DFT results

compound & symmetry & system & method & result & experiment \\
\hline
LiCu5Mg3Zn4Al4Se16 & P1 & neutral Zn vacancy, Zn-rich & r2SCAN meta-GGA & formation enthalpy 0.74 eV & - \\
In$_{2}$SiO$_{5}$ & #15 & - & r²SCAN+rVV10 & bulk modulus B$_{0}$ 152 GPa & - \\
CdIn2GeN4 & I-4 & - & HSE06 hybrid DFT & theoretical bandgap energy 0.98 eV & - \\
cesium nitrate (CsNO$_{3}$) & #160 & - & HSEsol & mean atomic volume 20.5 Å³/atom & CsNO3 (P31): volume 17.70 Å³/atom (diffraction) \\
Hf$_{2}$Ni & #140 & - & r2SCAN meta-GGA & current spin polarization (I$_{maj}$ − I$_{min}$)/(I$_{maj}$ + I$_{min}$) 0.00 %; minimum plasma frequency over all directions 1.87 eV; largest principal value of the plasma frequency tensor 2.29 eV; ρλ figure of merit 29.4 10⁻¹⁶ Ω m²; ρ × λ (best axis) 24.0 10⁻¹⁶ Ω m²; ρλ figure of merit along the least favorable axis 33.2 10⁻¹⁶ Ω m² & - \\
Ba3IrO6 & P21/c & - & r²SCAN+rVV10 & theoretical bandgap energy 0.82 eV & - \\
LiBi$_{4}$S$_{7}$ & #8 & (001) surface & r²SCAN+rVV10 & surface formation energy 0.34 J m-2 & - \\
TiNi3-type ThPd$_{3}$ & #194 & neutral Pd vacancy defect, Pd-rich & r2SCAN meta-GGA & formation enthalpy 1.80 eV & - \\